Measurements on InSbSe3 (Pnma) find a band gap of 0.92 eV (optical measurement). InSbSe3 (R3m) was studied in WC, where its computed band gap equals 0.00 eV.
Within HSE06@PBE, Zn2Hg2S3Se (Pmm2) is found to have a computed band gap of 1.18 eV.
cubic Ni₃ZnB (#221) was studied in WC, where its density of states within about 0.2 eV of the Fermi level equals 0.714 states/eV per atom.
Within PBEsol, HfWTi2Si4 (Pm) (+3% biaxial strain in the (001) plane) is found to have a longest distance from Hf to its first shell of neighbours of 2.788 Å and a strain normal to the (001) plane of -2.751 %.
In the lab, Mn2O3 (Ia-3) shows a volume of 10.43 Å³/atom (diffraction). orthorhombic Mn₂O₃ (#63) was studied in PBEsol, where its volume equals 10.6 Å³/atom.
Within LDA, LuSi2NbO8 (I-4m2) is found to have an electron effective mass of 1.98 m_e.
Within r²SCAN, Sr2Sc2FeO6 (P1) is found to have a largest spin moment on one atom of 3.990 μB.
Within MACE-MPA-0 (machine-learned potential), tetragonal Pb₂HfTiO₆ (#123) (at 15 GPa) is found to have a volume of 12.5 Å³/atom.
Measurements on CaNi2P2 (I4/mmm) find a = 3.916, c = 9.363 Å. tetragonal CaNi₂P₂ (#139) was studied in PBEsol, where its density equals 5.266 g/cm³, its mean distance to the nearest neighbour equals 2.399 Å, its lattice constant a equals 3.866 Å, its lattice constant c equals 9.259 Å and its mean distance from the P site to its 5 nearest neighbours equals 2.265 Å.
Within r²SCAN, ilmenite MgSnO₃ is found to have a computed smallest direct gap of 3.738 eV.
tetragonal Sr₂HfMnO₆ (#123) (uniaxially strained by +3% along [100]) was studied in PBEsol (remark: not the ground state), where its magnetic moment equals 0.30 μB/atom.
rhombohedral CrTiCN (#160) (-3% (0001) biaxial strain) was studied in PBEsol, where its strain normal to the (0001) plane equals 1.837 %.
trigonal Cd₂HgZn₃S₆ (#156) was studied in r²SCAN, where its volume equals 22.5 Å³/atom.
HfZrO4 (Cmmm) was studied in LAK (remark: doubtful: it includes the strain energy of another functional's geometry), where its formation energy equals -3.85 eV/atom.
Within PBE+D3(BJ), ZnGeN2 (P-6m2) (at 6 GPa) is found to have a mean Fermi velocity of 3.660 10⁵ m/s.
When BAs (cubic, F-43m) is measured, the Young's modulus is 388 GPa (single crystal). When BAs (zinc blende, F-43m) is measured, the shear modulus is 128 GPa (single crystal, from measured elastic constants). Within LDA, wurtzite BAs is found to have a shear modulus (Hill average) of 135.8 GPa, a Young's modulus (Hill average) of 312.4 GPa, an elastic constant C11 of 348.9 GPa, an elastic constant C12 of 62.91 GPa and an elastic constant C13 of 30.48 GPa.
Experimentally, MnPdSb (F-43m) has a volume of 20.16 Å³/atom (diffraction). Within PBEsol, half-Heusler MnPdSb is found to have a volume of 19.1 Å³/atom.
Within optB88-vdW, rhombohedral LiAgCl₂ (#160) is found to have an electron effective mass of 0.42 m_e.
Ni2GaBi (Pmc21) (+2.4% uniaxial strain along [001], other dimensions held) was studied in PBEsol, where its density of states within about 0.2 eV of the Fermi level equals 0.371 states/eV per atom, its energy relative to the unstrained cell equals 3.234 meV/atom and its uniaxial stress, positive in tension equals 2.828 GPa.
ZnO (-0.8% (0001) biaxial strain) was studied in PBEsol, where its strain normal to the (0001) plane equals 0.801 %.
Within HSE06, rhombohedral CuInCr₂Se₆ (#146) is found to have a magnetic moment of 0.45 μB/atom.
Within PBEsol, rhombohedral In₂PSb (#160) (at 4 GPa) is found to have a change in volume of -6.307 %.
Within rSCAN, cubic CsTlCl₃ (#225) (uniaxially strained by +2% along [110]) is found to have a computed smallest direct gap of 1.804 eV.
orthorhombic Sc₃Al₂N₅ (#71) was studied in r²SCAN (remark: doubtful), where its electron effective mass equals 0.38 m_e.
Within PBE, YGaInN3 (P3m1) (on the lattice of YScInN3) is found to have a hole mass (harmonic mean over directions) of 0.654 m_e.
Within GFN1-xTB (tight binding), SiGe7 (Amm2) (-1% uniaxial strain along [010]) (remark: without LO-TO splitting) is found to have a highest zone-center phonon of 311 cm-1.
Within EAM (force field), hexagonal CoNi₄Cu₅ (#187) is found to have a volume of 11.5 Å³/atom.
hexagonal ZnSnS₂ (#187) was studied in HSE03, where its computed smallest direct gap equals 0.934 eV.
Within MACE-MPA-0 (machine-learned potential), cubic YGe₂TaO₆ (#225) is found to have a formation energy of -2.01 eV/atom.
Within PBE+U, NaLi3V4O12 (C2) is found to have a magnetic moment of 0.00 μB/atom.
Within PBEsol, rhombohedral AuAg₃In (#160) (-0.75% (0001) biaxial strain) is found to have a mean in-plane stress, positive in tension of -0.927 GPa.
Within PBEsol, a nanosheet of C (uniaxial strain εyy = +4.8%, y in-plane and ⊥ shortest lattice vector) is found to have a mean distance to the nearest neighbour of 1.434 Å, a height between the outermost atoms of 0.000 Å, a shortest distance from C to its first shell of neighbours of 1.434 Å, a longest distance from C to its first shell of neighbours of 1.481 Å and a transverse strain in the plane of -0.758 %.